At the r2SCAN+SOC level, FeB-type HfSi (Pnma) shows a mean atomic volume of 17 Å^3/atom. Experimentally, HfSi (Pnma) has a volume of 16.97 Å³/atom (diffraction).
According to r2SCAN, Zr₃Zn (Pmmm) has a mean atomic volume of 21 Å^3/atom.
At the vdW-DF-cx level, HfSnS₄ (P-3m1) shows a mean atomic volume of 22 Å^3/atom.
According to PBEsol, GaPOS₃ (P1) (+2.4% uniaxial strain along [001]) has a mean atomic volume of 21 Å^3/atom.
At the r2SCAN level, In₂Ga₂N₃As (Pmm2) (+1.2% biaxial strain in the (010) plane) shows a mean atomic volume of 16 Å^3/atom.
At the r2SCAN level, KRbSrZn₂Se₄ (Cm) shows a mean atomic volume of 29 Å^3/atom.
According to r2SCAN, ordered MgP₀.₅Sb₁.₅ (Cmc2₁) has a mean atomic volume of 31 Å^3/atom.
According to LDA, Rh (Im-3m) has a mean atomic volume of 14 Å^3/atom. Experimentally, Rh (Fm-3m) has a volume of 13.75 Å³/atom (diffraction).
At the r2SCAN+D3(BJ) level, PSeBr (R3m) shows a mean atomic volume of 24 Å^3/atom.
According to PBEsol, KGaGeSe₄ (I-4) has a mean atomic volume of 29 Å^3/atom.
At the HSE06 level, HgRhF₆ (R-3) shows a mean atomic volume of 15 Å^3/atom.
At the SCAN level, Ta₂GaB (P6₃/mmc) shows a mean atomic volume of 15 Å^3/atom.
According to HSE06, CaTiPt2Sn (I-4m2) has a mean atomic volume of 21 Å^3/atom.
According to MS-PBEl, W₂IrRh (P4/mmm) has a mean atomic volume of 15 Å^3/atom.
According to GFN1-xTB (tight binding), ordered Sn₀.₂₅Ge₀.₇₅ (P-4m2) (-0.5% biaxial strain in the (001) plane) has a mean atomic volume of 26 Å^3/atom.
According to r2SCAN, CoSi₂ (I4/mcm) has a mean atomic volume of 12 Å^3/atom. Measurements on CoSi2 (Fm-3m) find a volume of 12.87 Å³/atom (diffraction).
At the LDA level, ordered ZnGe₀.₅Si₀.₅As₂ (I-4) shows a mean atomic volume of 21 Å^3/atom.
According to r2SCAN+D3(BJ), Ca₄GeAs (P4/mmm) has a mean atomic volume of 29 Å^3/atom.
At the PBEsol level, CdV₂O₆ (C2/m) (remark: doubtful) shows a mean atomic volume of 14 Å^3/atom. Measurements on it find a volume of 12.01 Å³/atom (diffraction).
At the HSE06 level, ZrNiCuSi₂ (I-4m2) shows a mean atomic volume of 14 Å^3/atom.
According to PBEsol, ZrTiSi (P-62m) has a mean atomic volume of 17 Å^3/atom.
At the PBEsol level, ordered Cd₀.₈Hg₀.₂S₀.₂Se₀.₈ (R3m) shows a mean atomic volume of 28 Å^3/atom.
According to r2SCAN, YNbN₂ (P6₃/mmc) (+4.5% biaxial strain in the (0001) plane) has a mean atomic volume of 13 Å^3/atom.
At the PBEsol level, Sc₂ZrN₃ (Immm) (-0.5% uniaxial strain along [010]) shows a mean atomic volume of 11 Å^3/atom.
At the PET-MAD-S 1.6 (machine-learned potential) level, Ca4Te3O (Pm-3m) shows a mean atomic volume of 29 Å^3/atom.
According to PBEsol, PbSe₂ (I4/mcm) (-0.75% biaxial strain in the (001) plane) has a mean atomic volume of 26 Å^3/atom.
According to PBEsol, Ag₂PdPt₅ (Amm2) has a mean atomic volume of 15 Å^3/atom.
At the LDA level, Ti2HgCl4 (C2/m) shows a mean atomic volume of 22 Å^3/atom.
At the optB88-vdW level, cubic BaZrO₃ shows a mean atomic volume of 15 Å^3/atom. In the lab, it shows a volume of 14.73 Å³/atom (diffraction).
According to PBEsol, Na2CuAsS4 (I-42m) has a mean atomic volume of 22 Å^3/atom.
According to PBEsol, Mn2Pb (P63/mmc) has a mean atomic volume of 16 Å^3/atom.
According to PET-OMAD-S (machine-learned potential), ordered PdGe₀.₄Si₀.₆ (P4/mmm) has a mean atomic volume of 15 Å^3/atom.